First-principles data

We ran DFT-LDA on Mo2SSe2Te (R3m) (remark: doubtful: it includes the strain energy of another functional's geometry) and found that its heat of formation is -0.67 eV atom⁻¹.
When TlCs4F5 (I4) is calculated with WC, the computed E_gap is 4.62 eV.
When InLuY2O (P4/mmm) (under 15 GPa) is calculated with HSE06 hybrid DFT, the density of states within about 0.2 eV of the Fermi energy is 0.445 states/eV per atom.
We ran PET-OMat-S (machine-learned potential) on GaMoW (I4mm) and found that its compression modulus is 198 GPa.
When Ni4Mo (I4/m) is calculated with GGA-PBEsol, the density of states within about 0.2 eV of the Fermi energy is 1.031 states/eV per atom, the directionally averaged bare plasma frequency is 3.242 eV, the bare in-plane plasma frequency ω_p,ab is 2.968 eV, the ω_p ∥ c is 3.730 eV, the ρ_0λ averaged over transport directions is 10.41 10⁻¹⁶ Ω m² and the in-plane ρ_0 × λ (⊥ c) is 11.62 10⁻¹⁶ Ω m².
When In2CuAgNi2 (P3m1) is calculated with r2SCAN+rVV10, the computed E_gap is 0.00 eV.
We ran EAM (force field) on MoWTaTi (Pmmm) and found that its cell volume per atom is 16.6 Å³ per atom.
In the lab, AlAs (zinc blende, F-43m) shows a highest zone-centre phonon of 363 cm⁻¹ (Raman). We ran GGA-PBEsol on B8 aluminum arsenide (remark: without LO-TO splitting) and found that its ω_max(Γ) is 384 cm-1.
We ran GGA-PBEsol on V2Ti2CN (Pm) (remark: doubtful: it relaxed to a cell whose proportions differ from the given one's by over 8%) and found that its computed E_gap is 0.00 eV.
When CsCuTe (P21/m) is calculated with HSE06 hybrid DFT, the cell volume per atom is 43.9 Å³ per atom.
When LiNa3Cl3Br (P4/mmm) is calculated with r2SCAN meta-GGA, the m_e* is 0.40 m0.
We ran HSE06 hybrid DFT on TiScNO2 (I2_12_12_1) and found that its computed E_gap is 2.52 eV.
We ran mBEEF on V3Ru (Cmcm) and found that its heat of formation is -0.37 eV atom⁻¹.
When zinc gallium telluride (ZnGa2Te4) (R-3m) is calculated with rVV10, the density of states within about 0.2 eV of the Fermi energy is 0.212 states/eV per atom.
When Ge3Si (R3m) (+1% biaxial strain in the (0001) plane) is calculated with MACE-MPA-0 (machine-learned potential), the cell volume per atom is 22.8 Å³ per atom.
We ran r2SCAN meta-GGA on AuYS2 (R-3m) and found that its crystal density is 5.445 g/cm³, its avg. NN distance r_NN is 2.398 Å, its lattice parameter a is 4.097 Å, its unit-cell parameter c is 22.03 Å and its average nearest-neighbor distance at the 4-coordinate S site is 2.628 Å.
We ran r2SCAN+D4 on SrCa5O6 (C2/m) (-1.5% biaxial strain in the (001) plane) and found that its computed lowest direct bandgap is 4.314 eV.
When CdCu2GeSSe3 (Cm) is calculated with r2SCAN meta-GGA, the cell volume per atom is 22.2 Å³ per atom.
When CaSr2BaTe4 (P2/m) is calculated with WC (remark: doubtful: it includes the strain energy of another functional's geometry), the heat of formation is -1.70 eV atom⁻¹.
We ran HSE06 hybrid DFT on KRbCs2I4 (Cmmm) and found that its shear modulus (VRH average) is 4.66 GPa, its Young's modulus (Voigt–Reuss–Hill average) is 12.00 GPa, its maximum phonon frequency at Γ (simulation cell) is 84.05 cm-1, its mixing enthalpy with respect to Cmmm Rb3KI4 and Cmmm Cs3KI4 is 9.323 meV atom⁻¹, its Poisson's ratio (Hill) is 0.287 and its polycrystalline longitudinal sound velocity is 2.140 km s⁻¹.
When NbNiP2 (P6_3/mmc) is calculated with r2SCAN meta-GGA, the density of states within about 0.2 eV of the Fermi energy is 0.394 states/eV per atom.
We ran HLE16 on ZnCdMg4O6 (P-3m1) (uniaxial strain ε = -1.6% along [0001]) and found that its computed E_gap is 3.25 eV.
We ran GGA-PBEsol on AgLiO2 (C2/c) and found that its cell volume per atom is 11.6 Å³ per atom.
We ran r2SCAN meta-GGA on MoTi3C2As2 (P3m1) (remark: doubtful) and found that its ρ(300 K) is 46.1 micro-ohm cm.
When Ag2BaSiTe3Se (Cm) is calculated with r2SCAN meta-GGA (remark: doubtful), the m_e* is 0.43 m0.
We ran GGA-PBEsol on RbCs3As4H4 (P1) (remark: doubtful: it relaxed to a cell whose proportions differ from the given one's by over 8%) and found that its polycrystalline longitudinal sound velocity is 2.238 km s⁻¹, its transverse elastic wave velocity in the polycrystal is 1.270 km s⁻¹ and its Θ_D (elastic) is 140.4 K.
When NaCuHgSnSe4 (I-4) (+2.4% biaxial strain in the (110) plane) is calculated with SevenNet-0 (machine-learned potential), the E_strain is 5.402 meV atom⁻¹ and the mean in-plane stress σ_∥ (positive = tensile) is 1.299 GPa.
We ran r2SCAN+D3(BJ) on Ca2Rh3Li (R-3m) and found that its cell volume per atom is 17.4 Å³ per atom.
We ran r2SCAN meta-GGA on CdZnCuTi (Pmmm) (remark: without LO-TO splitting) and found that its ω_max(Γ) is 263 cm-1.
We ran PET-OMat-S (machine-learned potential) on Fe6CoNi2Pd3 (C2/m) and found that its heat of formation is 0.00 eV atom⁻¹.
We ran DFT-LDA on CsPbSb (P63mc) and found that its compression modulus is 25 GPa.
We ran DFT-LDA on VTaN2 (P-6) and found that its heat of formation is -1.49 eV atom⁻¹.